Formula & Symmetry & System & measured & Functional & Remark & Result \\
\hline
NiAlF$_5$ & #71 & - & - & GGA-PBEsol & - & density 3.802 g/cm³; mean distance to the nearest neighbour 1.807 Å; lattice constant a 3.494 Å; lattice constant b 6.128 Å; lattice constant c 7.371 Å; mean distance from the Ni site to its 2 nearest neighbours 1.900 Å \\
Ge4S5Se2Te & Cm & - & - & GGA-PBE & - & density of states within about 0.4 eV of the Fermi level 0.306 states/eV per atom \\
SrRu2As2 & I4/mmm & - & a = 4.171, c = 11.184 Å (ThCr2Si2-type tetragonal, powder XRD) & GGA-PBE & - & density 7.268 g/cm³; mean distance to the nearest neighbour 2.625 Å; lattice constant a 4.207 Å; mean distance from the Ru site to its 4 nearest neighbours 2.436 Å \\
B2 NiAl & Pm-3m & -2.4% uniaxial strain along [001] & - & GGA-PBE & without LO-TO splitting & highest zone-center phonon frequency 293 cm-1 \\
CoFe$_2$ & #69 & -3% (001) biaxial strain, out-of-plane dimension fixed & - & GGA-PBE & - & mean Fermi velocity 3.899 10⁵ m/s; spin polarisation near the Fermi level -31.06 %; largest spin moment on one atom 2.497 μB; energy relative to the unstrained cell 32.11 meV/atom; mean in-plane stress, positive in tension -16.10 GPa \\
zinc telluride & - & - & bulk modulus 51 GPa (zincblende) & WC & - & bulk modulus 51 GPa \\
hcp zirconium & - & +1% [0001] uniaxial strain & - & PET-OMAD-S (machine-learned potential) & - & lowest optical phonon at the zone centre (negative if imaginary) 65.80 cm⁻¹ \\
Zn$_5$S$_3$Se$_2$ & #8 & +2% [001] uniaxial strain & - & r²SCAN & - & lattice constant a 12.91 Å; lattice constant b 3.871 Å; lattice constant c 9.716 Å; density 4.597 g/cm³; mean distance to the nearest neighbour 2.365 Å; shortest distance from S to its first shell of neighbours 2.341 Å \\
tetragonal germania & - & at p = 10 GPa & GeO2 (rutile-type, P42/mnm) at ambient pressure: highest zone-centre phonon 873 cm⁻¹ (300 K, micro-Raman spectroscopy) & GGA-PBE & without LO-TO splitting & highest zone-center phonon frequency 842 cm-1 \\
ScYTa$_2$O$_8$ & #5 & - & - & GGA-PBEsol & - & bulk modulus 169 GPa \\
Sr$_2$TiNbO$_6$ & #123 & +1.5% (001) biaxial strain, out-of-plane dimension fixed & - & GGA-PBE & - & density of states within about 0.2 eV of the Fermi level 0.207 states/eV per atom \\
In2GaAs3 & P3m1 & +3% biaxial strain in the (0001) plane & - & r²SCAN+D4 & - & computed smallest direct gap 0.258 eV \\
Lu$_2$CdSe$_4$ & #227 & ε$_{biax}$ = +1% in the (110) plane & - & GGA-PBE & - & computed smallest direct gap 0.575 eV \\
α-NaVO$_2$ & - & +3% (001) biaxial strain, out-of-plane dimension fixed & - & PBE+U & not the ground state & net magnetic moment 0.5 μB/atom \\
Hf2Ti3N5 & R-3m & +2% biaxial strain in the (0001) plane, other dimensions held & - & GGA-PBEsol & - & density of states within about 0.2 eV of the Fermi level 0.414 states/eV per atom \\
MgSr$_2$TeO$_6$ & #123 & ordering with P4/mmm symmetry, 67% of pairs unlike & - & optB88-vdW & doubtful: it includes the strain energy of another functional's geometry & energy relative to the Fm-3m order 127.7 meV/atom \\
RbSrLaTeO$_6$ & #216 & ε$_{biax}$ = +1.6% in the (111) plane & - & BLYP & doubtful: the cells may differ in a second way, such as a distortion that only some of them made, so their differences needn't come from the stated change & computed smallest direct gap 2.959 eV \\
SnSi$_2$Ge$_3$ & #156 & +1% [0001] uniaxial strain & - & GGA-PBE & - & computed band gap 0.0 eV \\
Ba$_2$SrIrO$_6$ & #225 & - & Ba2SrIrO6 (R-3m): volume 15.63 Å³/atom (298 K, diffraction) & GGA-PBE & not the ground state & volume 16 Å³/atom \\
Sb2Te3 & - & sheet, +1.6% uniaxial strain along a shortest lattice vector & - & DFT-LDA & - & energy relative to the unstrained cell 1.532 meV/atom; uniaxial stress, positive in tension 0.983 N/m \\
4H-gallium(II) selenide & - & ε$_{biax}$ = +3% in the (0001) plane & - & PBE+D3(BJ) & - & strain normal to the (0001) plane -1.866 % \\
Fe2MnNiB2 & Fmm2 & - & - & PET-OMat-S (machine-learned potential) & - & volume 9 Å³/atom \\
LiGaVO4 & C2/c & - & - & PBE+U & - & largest spin moment on one atom 1.010 μB \\
ScIn2AlO6 & P-6m2 & - & - & GGA-PBE & - & elastic constant C33 261.1 GPa; elastic constant C44 78.03 GPa; Poisson's ratio (Hill average) 0.317; longitudinal speed of sound in a polycrystal 6.888 km/s; transverse speed of sound in a polycrystal 3.568 km/s; elastic Debye temperature 516.1 K \\